Simulation summary

Calculations on orthorhombic Ga10 Ge1 Ru12 Ta3 [Amm2, orthorhombic] with r2SCAN meta-GGA yield a formation energy per atom of -0.49 eV per atom. Calculations on antifluorite dipotassium monosulfide with r²SCAN+rVV10 yield a formation energy per atom of -1.27 eV per atom. As measured, K2S (Fm-3m) has a formation enthalpy of -380.6 kJ/mol (powder, 298.15 K, National Bureau of Standards selected value from evaluated thermochemical measurements).